Simulation summary

With r2SCAN meta-GGA, we obtain for TiTaVC2 (R3m) a formation enthalpy of -0.73 eV/atom.
Calculations on hexagonal PtSn with optB88-vdW yield a volume of 21.5 Å³ per atom. In experiments on it, the volume is 19.91 Å³/atom (diffraction).
With DFT (PBE), we obtain for VNb (Pm-3m) an electronic DOS in a window of about ±0.2 eV centered on the Fermi energy of 1.863 states/eV per atom and an average Fermi velocity of 4.020 10⁵ m/s.
Calculations on wurtzite CuI (P6_3mc) with PW91 yield a computed lowest direct bandgap of 1.313 eV. Measurements on CuI (F-43m) find a band gap of 3.12 eV.